Q: What does DFT-PBE give for tetragonal NiMnAl₂ [P4/mmm] ((100) in-plane biaxial strain of -3%)?
A: The magnetic moment is 0.5 μB/atom.
When unstrained Ni0.5Mn0.5Al (alloy, Pm-3m) is measured, the saturation moment per atom is 0.385 μB (4 K, vibrating sample magnetometry).

Task: estimate the DFT (LDA) result for a two-dimensional crystal of VZrHfSe₆ (isotropic in-plane strain of +0.5%).
Answer: magnetic moment 0.2 μB/atom